Simulation summary

Cs2BiHgI6 in Fm-3m; r2SCAN+rVV10; compression modulus: 21 GPa
HfZn in Pm-3m; r2SCAN+rVV10; compression modulus: 130 GPa
Fe3Co5 in Cmmm; r2SCAN; compression modulus: 199 GPa
Pa2Pt in #69; r2SCAN; compression modulus: 142 GPa
ZrGeO4 in I41/a; r2SCAN+rVV10; compression modulus: 234 GPa [experimental value: bulk modulus 238 GPa (high-pressure angle-dispersive powder X-ray diffraction)]
Sr2FeAl3O8 in #4; r2SCAN+U; compression modulus: 77 GPa
LuPtF7 in #14; r2SCAN; compression modulus: 62 GPa
NbMo2O6 in #136; r2SCAN; compression modulus: 225 GPa
Cu2TeS in #115; r2SCAN+rVV10; compression modulus: 80 GPa
Ni8GeSi7 in #2; r2SCAN; compression modulus: 176 GPa
La5Bi3 in #193; r2SCAN+rVV10; compression modulus: 54 GPa
Ta5Rh in #12; r2SCAN+rVV10; compression modulus: 228 GPa
CaY2O2 in #139; r2SCAN+rVV10; compression modulus: 44 GPa
C40 TaSi2; r2SCAN+rVV10; compression modulus: 199 GPa [experimental value: bulk modulus 192.5 GPa (295 K, resonant ultrasound spectroscopy)]
DyZnAsO in #129; r2SCAN; compression modulus: 85 GPa
InSnO3 in #162; r2SCAN; compression modulus: 99 GPa
CrSi in #198, non-spin-polarized; r2SCAN; compression modulus: 221 GPa
SrRh6B4 in P6/mmm; r2SCAN; compression modulus: 194 GPa
SrGa2B2O7 in #63; r2SCAN; compression modulus: 92 GPa
KPt2S3 in R-3m; r2SCAN; compression modulus: 37 GPa
PtSnS in Pca21; r2SCAN; compression modulus: 126 GPa
CeSc2S4 in Cmcm; r2SCAN; compression modulus: 82 GPa
Sr4Cd3Si5 in #194; r2SCAN; compression modulus: 51 GPa
Bi3Se4Br in C2/m; r2SCAN+rVV10; compression modulus: 35 GPa
Ag2Ga2Te3S in #5; r2SCAN+rVV10; compression modulus: 50 GPa
SbTeSe4 in #2; r2SCAN+rVV10; compression modulus: 10 GPa
AlCrCl6 in #5; r2SCAN+U; compression modulus: 16 GPa
Zr3Fe4Si4 in Immm; r2SCAN; compression modulus: 152 GPa
CrAs in #194; r2SCAN; compression modulus: 103 GPa
AgInSeS in #9; r2SCAN+rVV10; compression modulus: 52 GPa
Ba3Sb2O6 in #2; r2SCAN; compression modulus: 45 GPa
Na2Te4O9 in P-1; r2SCAN; compression modulus: 31 GPa